Simulation summary

NdZr3Ta2 in P4/nmm | r²SCAN | density 9.26 g/cm³ | energy above competing phases 105 meV/atom | states at Fermi level 1.34 per eV per atom
tetragonal Fe4Al4Ge in P4/m, no. 83 | r²SCAN | bulk modulus 98 GPa
cubic NaHg4SbSe3 in P-43m, no. 215 | r2SCAN+rVV10 | net magnetic moment 0.0 μB/atom
LaTiBi in P4/nmm | r²SCAN | formation energy -0.6 eV/atom
rhombohedral Rb3BaNi2Ir2O12 in R3m, no. 160 | r²SCAN (remark: the magnetic order is undecided) | net magnetic moment 0.3 μB/atom
SnWO5 in P21/c | r2SCAN+rVV10 | density 7.75 g/cm³ | energy above competing phases 45 meV/atom | cohesive energy 5.85 eV/atom
orthorhombic Sr4CuO5 in Cmcm, no. 63 | HSE | volume 16 Å³/atom
Mg2HfZrO6 in R3, (10-14) surface | r²SCAN | surface energy 1.2 J/m2
Ti3WN6 in Ia-3 | r²SCAN | formation energy -1.2 eV/atom
monoclinic Y2CoTi2N5 in C2/m, no. 12 | r²SCAN | largest atomic moment 2.07 μB | magnetisation 0.21 T
orthorhombic RuWO4N in Cmmm, no. 65 | r2SCAN+rVV10 | volume 13 Å³/atom
rhombohedral HfNbFe3Cu in R3m, no. 160, double counting: fixed, bands: r2scan, kelvin: 600 | r2SCAN+DMFT at 600 K with a fixed double counting | magnetic ions' share of the states at the poorer edge of the gap by DMFT, taken as 0 if there is no gap or a wide band sets it 0.00 %
CuV8O20 in Amm2 | r²SCAN | energy above competing phases 18 meV/atom | states at Fermi level 0.17 per eV per atom
orthorhombic ordered WGe0.5Si1.5(100) surface in Pmma, no. 51 | r²SCAN | work function 4.3 eV
V2OSe2 in I4/mmm | r²SCAN | largest atomic moment 1.27 μB | magnetisation 0.00 T | size of the spin polarisation at Fermi level 0.00 % | lead of parallel spins over the best other order -36 meV per magnetic atom
monoclinic FeTiO3F in P21, no. 4 | r2SCAN+U | lead of the best altermagnetic order over the best other -2.8 meV per magnetic atom
monoclinic Fe2VO5 in Cc, no. 9 | r2SCAN+U | shear modulus 88 GPa | Young's modulus 230 GPa
cubic Ni2FeSn in Fm-3m, no. 225 | r²SCAN | volume 13 Å³/atom
rhombohedral Ni8Be3AlSi4 in R3, no. 146, double counting: fixed, bands: r2scan, kelvin: 600 | r2SCAN+DMFT at 600 K with a fixed double counting, paramagnetic | paramagnet's gap by DMFT 0.0 eV | mass enhancement by DMFT 1.15 | electronic heat capacity coefficient γ by DMFT, per formula unit 6.1 mJ/(mol K²) | paramagnet's largest lasting local moment along one axis by DMFT 0.03 μB | largest instantaneous local moment along one axis by DMFT 0.92 μB
TaOsIr in I41/amd | r²SCAN | volume 15 Å³/atom
ilmenite-type CuVO3 in R-3, no. 148 | r2SCAN+U+rVV10 | shear modulus 36.4 GPa | Young's modulus 101 GPa
hexagonal TiWC2 in P63/mmc, no. 194 | r²SCAN | bulk modulus 333 GPa
Ir4Ge3 in P21/m | r²SCAN | volume 16 Å³/atom
triclinic Ge2ON2 in P-1, no. 2 | r²SCAN | shear modulus 137 GPa | Young's modulus 333 GPa
orthorhombic Nb2MnB4 in Immm, no. 71 | r²SCAN (remark: the magnetic order is undecided) | largest atomic moment 3.14 μB | magnetisation 0.00 T | size of the spin polarisation at Fermi level 0.00 % | lead of parallel spins over the best other order 0.0 meV per magnetic atom
Nb2MoTe4 in P21/m | r2SCAN+rVV10 | formation energy -0.3 eV/atom
orthorhombic NaHgAs(110) surface in Fddd, no. 70 | r2SCAN+rVV10 | surface energy 0.4 J/m2
tetragonal InGeSb in I4/mmm, no. 139 | r2SCAN+rVV10 | net magnetic moment 0.0 μB/atom
tetragonal SrCuF4 in I4/mcm, no. 140 | r2SCAN+U | volume 14 Å³/atom; vs experimental value: volume = 14.16 Å³/atom (diffraction)
orthorhombic MoGaAs in Fdd2, no. 43 | HSE | computed band gap 0.0 eV
Rb2CdOF2 in Immm | r²SCAN | volume 20 Å³/atom
orthorhombic CrMoF7 in Cmcm, no. 63 | r2SCAN+U+rVV10 | formation energy -2.7 eV/atom